VO(OH)2 in C2/c by r2SCAN+U+rVV10 → bulk modulus 80 GPa
orthorhombic Co6Fe5Si in No. 71, u: 5.6, double counting: fixed, bands: pbesol, kelvin: 600 by PBEsol+DMFT at 600 K with U = 5.6 eV and a fixed double counting, paramagnetic → paramagnet's gap by DMFT 0.0 eV, paramagnet's largest lasting local moment along one axis by DMFT 2.47 μB, largest instantaneous local moment along one axis by DMFT 2.72 μB
chalcopyrite BeSiAs2 by r2SCAN0 → calculated band gap 2.4 eV
monoclinic MnLaSrSbO6 in No. 7 by r2SCAN meta-GGA → volume 13 Å³/atom
cubic Tl7Pr in No. 225, non-spin-polarized by r2SCAN meta-GGA → volume 29 Å³/atom
monoclinic Fe5Cu2Li5O12 in No. 5 by a test of r2SCAN+U's magnetic order (no splitting calculated) (remark: not an altermagnet) → mean altermagnetic splitting in HSE06 0.000 eV
tetragonal Fe2Zn2OTe3 in No. 115 by r2SCAN meta-GGA → shear modulus 20 GPa, Young's modulus 55 GPa
orthorhombic Y2BaF8(110) slab in No. 23 by r2SCAN meta-GGA (remark: perhaps lowered by a distortion) → surface energy 0.5 J/m2
orthorhombic Ag2SrSiS4 in No. 23 by r2SCAN+rVV10 → volume 22 Å³/atom
Cu2CdSnTe4 in I-42m by HSE06+D3 → bulk modulus in HSE06 55 GPa, shear modulus in HSE06 21 GPa, Young's modulus in HSE06 55 GPa, mean sound speed 2.042 km/s, shear modulus of the softest plane and direction 12.2 GPa
CaIrO3-type Al2O3 in No. 63 by HSE06 hybrid DFT → calculated band gap 6.5 eV; vs observed: Al2O3 (R-3c): band gap 8.8 eV
trigonal Ir3Si2(10-12) slab in No. 164 by r2SCAN meta-GGA → surface energy 2.3 J/m2
BeAl2SiN4 in I-42m by HSE06 hybrid DFT → calculated least direct gap 4.69 eV
triclinic Cr2ZnF12(011) slab in No. 2 by r2SCAN+rVV10 → surface energy 0.3 J/m2
rhombohedral HfMgO3(11-20) slab in No. 161 by r2SCAN meta-GGA → surface energy 1.8 J/m2
orthorhombic Al2ZnSe2S2 in No. 74 by G0W0 with the Wannier-Mott model (from r2SCAN) (remark: with the binding by the Wannier-Mott model) → energy of the lowest direct exciton by G0W0 and the Bethe-Salpeter equation 3.13 eV
hexagonal CaNaP in No. 189 by AFQMC on cohesion (against r2SCAN) → correction by AFQMC to the cohesive energy -0.10 eV per atom
monoclinic ordered CdSiAs0.5P1.5 in No. 5 by r2SCAN meta-GGA → bulk modulus 79 GPa
tetragonal Al8Cr4Sm in No. 139 by r2SCAN meta-GGA → shear modulus 86 GPa, Young's modulus 199 GPa
TiV2C2 in R-3m by r2SCAN meta-GGA → net moment 0.0 μB/atom
orthorhombic Sn4CoGd2 in No. 62, double counting: fixed, bands: pbesol, kelvin: 600 by PBEsol+DMFT at 600 K with a fixed double counting → magnetic ions' share of the states at the poorer edge of the gap by DMFT, taken as 0 if there is no gap or a wide band sets it 0.00 %
orthorhombic CoHPO3·H2O in No. 29 by r2SCAN+U+rVV10 → shear modulus 27 GPa, Young's modulus 70 GPa
monoclinic WSrN3 in No. 14 by r2SCAN meta-GGA → density 5.92 g/cm³, energy above competing phases 112 meV/atom, cohesive energy 5.58 eV/atom
orthorhombic Li8Sb2Te in No. 71 by HSE06 hybrid DFT → calculated least direct gap 1.43 eV, calculated band gap with spin-orbit coupling 1.27 eV
Ba3FeNb2O9 in P-3m1 by r2SCAN+U → largest atomic moment 3.51 μB, magnetisation 0.00 T, lead of parallel spins over the best other order -2 meV per magnetic atom
CuTaO3 in R-3c by r2SCAN+U → energy of formation -2.4 eV/atom
orthorhombic MnErO3 by HSE06 hybrid DFT (remark: 4f levels left out) → calculated band gap 2.7 eV; vs observed: MnErO3 (P63cm): optical gap 1.35 eV (powder, absorption edge)
GeV4S8 in F-43m by r2SCAN meta-GGA → volume 18 Å³/atom
α-V2Cu3O8 in No. 2 by a test of r2SCAN+rVV10's magnetic order (no splitting calculated) (remark: not an altermagnet) → mean altermagnetic splitting in HSE06 0.000 eV
orthorhombic CdNH2I in No. 51 by r2SCAN+rVV10 → density 4.60 g/cm³, energy above competing phases 11 meV/atom, cohesive energy 2.90 eV/atom
Cu17In2 in R-3m by r2SCAN meta-GGA → volume 13 Å³/atom
orthorhombic Al4CoLa in No. 51 by r2SCAN meta-GGA → shear modulus 66 GPa, Young's modulus 158 GPa